First-principles data

PET-OMAD-S (machine-learned potential) predicts that CaMg3 [P6_3/mmc] has a volume of 26.0 Å^3/atom.

HSE06 gives CdGaF6 [R-3] a near-Fermi-level density of states (DOS, window half-width ≈ 0.2 eV) of 0.937 states/eV per atom.

PBEsol gives ordered SnS0.4Te0.6 [Cm] (+2% (001) biaxial strain) a lattice parameter along the a axis of 7.598 angstrom, a length of lattice vector b of 4.387 angstrom, a unit cell dimension c of 17.23 angstrom, a crystallographic density Dx of 6.083 g/cm3, a nearest-neighbor distance averaged over all atoms of 2.891 angstrom and a minimum first-shell coordination distance d_min of S of 2.758 angstrom.

SCAN gives Hf2RuRh [Fm-3m] an E_form of -0.93 eV atom⁻¹.

PBEsol predicts that BeCuP [R-3m] (remark: doubtful) has a conduction-band effective mass of 0.41 m_0.

rVV10 predicts that W2N3 [P63/mmc] has a volume of 11.5 Å^3/atom.

rigid-ion Morse (force field) predicts that alpha-PbO2-type germanium(IV) oxide (-0.75% (001) biaxial strain) has a volume of 9.3 Å^3/atom. Experiment gives unstrained GeO2 (P42/mnm) a volume of 9.21 Å³/atom (diffraction).

PBEsol gives Sr2NiCuAs2 [P-6m2] a wavenumber of the lowest-lying optical phonon at the Brillouin zone centre (negative if imaginary) of 77.07 1/cm, a phonon-limited basal-plane resistivity at 300 K of 15.78 μΩ·cm, a total EPC strength λ of 0.214 and an electronic mean free path at T = 300 K of 10.10 nm.

r2SCAN+rVV10 predicts that VNi5 [C2/m] has a near-Fermi-level density of states (DOS, window half-width ≈ 0.2 eV) of 0.988 states/eV per atom.

PET-MAD-S 1.6 (machine-learned potential) predicts that Nb2Pt [I4/mcm] (at a pressure of 9 GPa) has a volume of 17.0 Å^3/atom.

PET-OMat-S (machine-learned potential) predicts that NbW3RuC5 [P3m1] has an E_form of -0.03 eV atom⁻¹.

PET-OMat-S (machine-learned potential) gives B2PAs [P-4m2] (+1.5% biaxial strain in the (100) plane, other dimensions held) a strain energy per atom of 6.547 meV per atom and an average in-plane stress (tensile positive) of 5.277 GPa.

SevenNet-l3i5 (machine-learned potential) gives Cs2ZnF5 [P4/mmm] a bulk modulus K of 18 GPa.

r2SCAN+SOC predicts that HfZrS3Te [Cm] (-1.5% biaxial strain in the (100) plane) has a near-Fermi-level density of states (DOS, window half-width ≈ 0.2 eV) of 0.090 states/eV per atom.

PBEsol predicts that Ti2CSi [P63/mmc] (+1.5% biaxial strain in the (0001) plane, other dimensions held) (remark: without LO-TO splitting) has a top zone-centre optical mode of 626 1/cm.

PBEsol gives LiAlSe2O8 [C2/m] a static εr of 11.3.